In experiments on InSb2Se4Br (C2/m), the band gap is 1.35 eV (UV-vis diffuse reflectance).
Q: What does QSGW give for InSb2Se4Br [C2/m, No. 12] (geometry optimized at the r²SCAN+rVV10 level)?
A: The theoretical minimum direct energy gap is 2.01 eV.

In the lab, Pt2Si (I4/mmm) shows a volume of 15.49 Å³/atom (diffraction).
Q: What does PET-OMATPES (a learned potential that was trained on r2SCAN), at its own relaxed structure and not DFT's give for Pt2Si [I4/mmm]?
A: The V/N is 16 Å3/atom.

In experiments on PbSe (Fm-3m), the zone-centre TO phonon is 44 cm⁻¹ (300 K).
Task: estimate the AM05 result for B1 lead(II) selenide.
Answer: transverse optical phonon frequency at the Γ point 42.6 cm^-1

As measured, MnB (Pnma) has a = 5.563, b = 2.977, c = 4.147 Å (300 K, diffraction, on the paper's own axes).
Task: estimate the RPBE result for FeB-type manganese monoboride [Pnma, No. 62].
Answer: a 5.495 Å, b 2.997 Å and c-axis lattice parameter 4.141 Å

Experimentally, Ni2MnIn (Fm-3m) has an ordered moment of 0.2 μB (for Ni, 50 K, neutron powder diffraction) and an ordered moment of 3.7 μB (for Mn, 15 K, XMCD).
Q: What does revTPSS give for L21 Ni2MnIn?
A: The Ni spin moment is 0.39 μB and the Mn spin moment is 3.52 μB.

Experimentally, LaSi2 (I41/amd) has a = 4.28 Å (ThSi2 type).
Q: What does DFT (PBE) give for α-ThSi2-type LaSi2 [I41/amd]?
A: The a is 4.334 Å and the c-axis lattice parameter is 13.910 Å.

As measured, K2Si4O9 (P63/m) has a volume of 12.00 Å³/atom (diffraction).
Q: What does SCAN give for wadeite-type potassium tetrasilicate?
A: The V/N is 12 Å3/atom.

Measurements on ScFe2 (Fd-3m) find a volume of 14.53 Å³/atom (diffraction).
Q: What does BLYP give for C14 ScFe2?
A: The V/N is 14 Å3/atom.

Q: What does HSE06 hybrid DFT give for L12 Zr3Al?
A: The elastic stiffness c33 is 162 GPa, the elastic stiffness c44 is 80.3 GPa and the elastic stiffness c66 is 80.3 GPa.

In experiments on CuMnO2 (C2/m), the ordered moment is 3.03 μB (for Mn, roughly, at 4 K, by neutron diffraction, on a powder).
Task: estimate the revPBE result for CuMnO2 [C2/m].
Answer: Mn spin moment 3.16 μB

Task: estimate the PBE0 result for Ba2V4Te3O18 [C2/c, No. 15].
Answer: theoretical Eg 5.1 eV

When Cs2CdSn3Se8 (P212121) is measured, the band gap is 2.16 eV (orthorhombic).
Task: estimate the rev-vdW-DF2 result for Cs2CdSn3Se8 [P212121, No. 19].
Answer: theoretical Eg 0.9 eV